Calculated properties

Q: What does r²SCAN give for a neutral phosphorus antisite on the mercury site in HgP4 (space group P21/c) (40-site supercell, μ_P at the P-rich limit)?
A: The formation energy is 1.83 eV.

Q: What does HSE06+D3(BJ) give for potassium arsenide (space group P63/mmc)?
A: The calculated maximum bandgap in the neighbourhood of the Fermi energy is 0.771 eV and the calculated energy of the lowest unoccupied state relative to the highest occupied state is 0.771 eV.

Task: estimate the SevenNet-l3i5+D3(BJ) (machine-learned potential) result for LaLu2YO6 (space group Pm).
Answer: shear modulus (VRH average) 46.78 GPa, VRH Young's modulus 126.1 GPa, highest Γ-point phonon frequency of the simulation cell 601.1 cm^-1, alloy formation enthalpy from the Pm parent compounds La3YO6 and Lu3YO6 22.28 meV/atom, Poisson's ratio (Voigt–Reuss–Hill average) 0.347 and longitudinal sound velocity v_l (polycrystalline) 4.960 km/s

Q: What does PW91 give for a neutral vacancy on the lithium sublattice (next to 8 Li) in lithium antimonide (space group Fm-3m) (32-site supercell, μ_Li at the Li-rich limit) (remark: doubtful)?
A: The formation energy is 0.90 eV.

Q: What does LDA give for a thin (11-20)-oriented layer of niobium nitride (thickness ≈ 9 Å, Ta substituted for the outermost Nb)?
A: The E_vac − E_F is 4.72 eV.

Q: What does LDA give for pretulite (scandium phosphate)?
A: The calculated maximum bandgap in the neighbourhood of the Fermi energy is 4.525 eV and the calculated energy of the lowest unoccupied state relative to the highest occupied state is 4.525 eV.
Experiment gives it a band gap of 7.2 eV.

Task: estimate the PBEsol result for the Na2LiNi3O6 (001) surface (space group P-1) (film thickness 18.6 Å).
Answer: mean nearest-neighbour (NN) spacing 1.956 angstrom, slab thickness d between the centres of the outermost atoms 16.94 angstrom and min. internuclear distance 1.854 angstrom

Task: estimate the PBE result for P substituting for Si (site 4 of 9) in GeSi9 (space group R3m) (1 in 36).
Answer: substitution energy 0.24 eV

Task: estimate the PBE result for InAl5N6 (space group Pm) (remark: doubtful).
Answer: directionally averaged hole effective mass (harmonic mean) 1.223 m_e

Q: What does PW91 give for a thin (10-10)-oriented layer of AuCdSn2 (roughly 12 angstroms thick, using the ordered phase's crystallographic axes, outermost tin atoms replaced by silicon) (remark: doubtful)?
A: The mean density of states in a window of roughly ±0.2 eV centred on E_F is 0.399 states/eV per atom.

Q: What does LDA give for TaW (space group Cmmm)?
A: The lattice constant a is 3.184 angstrom, the unit cell dimension b is 4.542 angstrom, the c-axis length is 4.466 angstrom, the volumetric mass density is 18.76 g/cm^3, the mean nearest-neighbour (NN) spacing is 2.742 angstrom and the min. internuclear distance is 2.742 angstrom.

Task: estimate the PBEsol result for a neutral vacancy on the cobalt sublattice in KCo2In9 (space group P6/mmm) (calculated in a cell of 24 atoms).
Answer: mean density of states in a window of roughly ±0.4 eV centred on E_F 0.427 states/eV per atom

Task: estimate the PBEsol result for the CoPtAl2 (010) surface (space group Pmc21) (film thickness 5.2 Å).
Answer: E_vac − E_F 4.28 eV

Task: estimate the PBEsol result for LiAgNb2N3F3 (space group C2).
Answer: mean interatomic distance between lithium and its 3 nearest neighbouring atoms 1.981 angstrom and mean interatomic distance between silver and its 3 nearest neighbouring atoms 2.279 angstrom

Q: What does MACE-MPA-0 (machine-learned potential) give for Ca2HfRuO6 (space group I4/m)?
A: The ΔE_f is -2.71 eV/atom.

Task: estimate the PBE+D3(BJ) result for WSSe (space group Imm2) (remark: doubtful).
Answer: CBM effective mass 0.47 m_e